We ran PBEsol on indium (space group I4/mmm, #139) (+1.2% uniaxial strain along [100]) and found that its e-ph coupling constant is 0.935 and its conduction-electron mean free path at 300 K is 9.370 nm. As measured, unstrained In (I4/mmm) has an electron–phonon coupling constant of 0.805 (tunnelling).
We ran PBEsol on fcc iridium (space group Fm-3m, #225) (+4.5% shear strain between [001] and [110]) and found that its e-ph coupling constant is 0.426 and its conduction-electron mean free path at 300 K is 8.513 nm. Experimentally, unstrained Ir (Fm-3m) has an electron–phonon coupling constant of 0.34 (by McMillan's formula, inverted McMillan formula from Tc and the Debye temperature).
When fcc platinum (+3.6% shear strain between [110] and [001]) is calculated with PBEsol, the e-ph coupling constant is 0.551 and the conduction-electron mean free path at 300 K is 5.994 nm. Measurements on unstrained Pt (Fm-3m) find an electron–phonon coupling constant of 0.6 (empirical, from tunnelling, Tc and specific heat).
When AuCu3-type YIn3 (space group Pm-3m, #221) (at 4 GPa) is calculated with r2SCAN, the e-ph coupling constant is 0.431 and the conduction-electron mean free path at 300 K is 10.97 nm.
We ran PBEsol on rock salt lanthanum monotelluride (space group Fm-3m, #225) (at 4.5 GPa) (remark: doubtful) and found that its e-ph coupling constant is 0.436.
When Ag (space group Fm-3m) is calculated with r2SCAN, the e-ph coupling constant is 0.139 and the conduction-electron mean free path at 300 K is 49.50 nm. Measurements on it find an electron–phonon coupling constant of 0.1 (empirical, from tunnelling, Tc and specific heat).
We ran PBEsol on hcp cadmium (+1.5% biaxial strain in the (10-10) plane) and found that its e-ph coupling constant is 0.600 and its conduction-electron mean free path at 300 K is 12.40 nm. As measured, unstrained Cd (P63/mmc) has an electron–phonon coupling constant of 0.4 (recommended thermodynamic lambda).
We ran r2SCAN on C15 HfW2 (space group Fd-3m) and found that its e-ph coupling constant is 0.197 and its conduction-electron mean free path at 300 K is 17.55 nm.
When body-centered cubic tantalum is calculated with PBEsol (remark: doubtful), the e-ph coupling constant is 0.945. As measured, it has an electron–phonon coupling constant of 0.78 (inversion of superconducting tunnelling spectra).
When B2 MgLa (space group Pm-3m, #221) (+2% uniaxial strain along [001]) is calculated with r2SCAN (remark: doubtful), the e-ph coupling constant is 0.654.
When rock salt lanthanum antimonide (space group Fm-3m, #225) is calculated with PBEsol (remark: doubtful), the e-ph coupling constant is 0.083 and the conduction-electron mean free path at 300 K is 27.06 nm.
When TaP (space group P63/mmc) (on the lattice of VP) is calculated with PBEsol (remark: doubtful), the e-ph coupling constant is 0.260.
When fcc lithium (+3.6% biaxial strain in the (110) plane) is calculated with r2SCAN, the e-ph coupling constant is 0.339 and the conduction-electron mean free path at 300 K is 12.95 nm. Measurements on unstrained Li (phase not stated) find an electron–phonon coupling constant of 0.41 (empirical, from tunnelling, Tc and specific heat).
We ran PBEsol on WC-type niobium nitride (-1% biaxial strain in the (11-20) plane) (remark: doubtful) and found that its e-ph coupling constant is 0.106 and its conduction-electron mean free path at 300 K is 21.01 nm. Experimentally, unstrained NbN (Fm-3m) has an electron–phonon coupling constant of 0.906 (by McMillan's formula).
When alpha-calcium (-1.5% biaxial strain in the (001) plane) is calculated with r2SCAN (remark: doubtful), the e-ph coupling constant is 0.127.
When beta′-CuZn is calculated with r2SCAN, the e-ph coupling constant is 0.300 and the conduction-electron mean free path at 300 K is 18.50 nm.
When fluorite-type ScH2 (space group Fm-3m) is calculated with PBEsol, the e-ph coupling constant is 0.248 and the conduction-electron mean free path at 300 K is 11.52 nm.
We ran r2SCAN on cubic antiperovskite Ca3SnN (remark: doubtful) and found that its e-ph coupling constant is 0.391.
When B2 HfRu (space group Pm-3m) is calculated with r2SCAN, the e-ph coupling constant is 0.103 and the conduction-electron mean free path at 300 K is 52.22 nm.
When cubic lanthanum dihydride (at 2.5 GPa) is calculated with r2SCAN, the e-ph coupling constant is 0.250 and the conduction-electron mean free path at 300 K is 8.661 nm.
We ran r2SCAN on sodium (space group Im-3m, #229) (+6.75% shear strain between [110] and [001]) and found that its e-ph coupling constant is 0.170 and its conduction-electron mean free path at 300 K is 45.76 nm. Experimentally, unstrained Na (Im-3m) has an electron–phonon coupling constant of 0.16 (empirical, from tunnelling, Tc and specific heat).
We ran PBEsol on WNbMo2 (space group P2/m) (on the lattice of TaNbMo2) and found that its e-ph coupling constant is 0.240 and its conduction-electron mean free path at 300 K is 19.72 nm.
We ran PBEsol on delta′-LiAl3 and found that its e-ph coupling constant is 0.374 and its conduction-electron mean free path at 300 K is 17.76 nm.
We ran PBEsol on AlB2-type HfB2 (space group P6/mmm) (+3% shear strain between [1-100] and [11-20]) and found that its e-ph coupling constant is 0.124 and its conduction-electron mean free path at 300 K is 48.19 nm.